Computed values

gamma-titanium monoaluminide in P4/mmm; LDA; density of states N(E) averaged over approximately EF ± 0.2 eV 0.900 states/eV per atom; Fermi velocity averaged over the Fermi surface 3.709 10⁵ m/s; directionally averaged bare plasma frequency 5.037 eV; free-carrier plasma energy in the ab plane 5.217 eV; c-axis Drude plasma frequency 4.655 eV; (ρλ)_avg over directions 8.398 10⁻¹⁶ Ω m²
AgCd in Pm-3m, -2.4% uniaxial strain along [111]; LDA; density of states N(E) averaged over approximately EF ± 0.2 eV 0.248 states/eV per atom; Fermi velocity averaged over the Fermi surface 15.49 10⁵ m/s; directionally averaged bare plasma frequency 9.497 eV; free-carrier plasma energy in the ab plane 9.465 eV; c-axis Drude plasma frequency 9.562 eV; (ρλ)_avg over directions 8.737 10⁻¹⁶ Ω m²
tetragonal Hf1 N3 Zr2 in I4/mmm; r2SCAN; elastic stiffness coefficient c33 541.3 GPa; elastic stiffness coefficient c44 126.6 GPa; directionally averaged bare plasma frequency 7.220 eV; free-carrier plasma energy in the ab plane 8.129 eV; c-axis Drude plasma frequency 4.924 eV; (ρλ)_avg over directions 8.681 10⁻¹⁶ Ω m²
Pd2Cd3 in P-3m1; PBEsol; cell volume per atom 19.2 Å3/atom
trigonal C2 Ge1 W1 in P3m1; PET-OMAD-S (machine-learned potential); arithmetic mean of the Voigt and Reuss shear moduli 68.16 GPa; VRH Young's modulus 183.7 GPa; elastic stiffness coefficient c11 304.9 GPa; elastic stiffness coefficient c12 141.8 GPa; elastic stiffness coefficient c13 133.4 GPa; elastic stiffness coefficient c33 387.5 GPa
BaCu2S2 in I4/mmm; PBEsol (remark: without LO-TO splitting); maximum zone-center phonon frequency (no LO-TO splitting) 301 cm^-1
tetragonal ordered Ge0.5Si0.5C in P-4m2; PBE; ΔEf 0.06 eV/atom
RhIrAl2 in P4/mmm; MACE-MPA-0 (machine-learned potential); arithmetic mean of the Voigt and Reuss shear moduli 108.1 GPa; VRH Young's modulus 280.5 GPa; elastic stiffness coefficient c11 352.4 GPa; elastic stiffness coefficient c12 169.0 GPa; elastic stiffness coefficient c13 175.0 GPa; elastic stiffness coefficient c33 332.3 GPa
trigonal Ag1 Al1 in P-3m1; rSCAN; calculated energy band gap 0.00 eV
cubic Ge1 In2 Li1 in Fm-3m; PBEsol; density of states N(E) averaged over approximately EF ± 0.2 eV 0.531 states/eV per atom; Fermi velocity averaged over the Fermi surface 6.528 10⁵ m/s; elastic stiffness coefficient c11 34.04 GPa; elastic stiffness coefficient c12 50.78 GPa; elastic stiffness coefficient c44 10.25 GPa
wurtzite carborundum; r2SCAN+D4; calculated energy band gap 2.65 eV [observed: band gap 3.2 eV (2H)]
2H-germanium, under 3 GPa pressure; GFN1-xTB (tight binding); cell volume per atom 23.4 Å3/atom [observed: Ge (Fd-3m) at ambient pressure: volume 22.63 Å³/atom (298 K, diffraction)]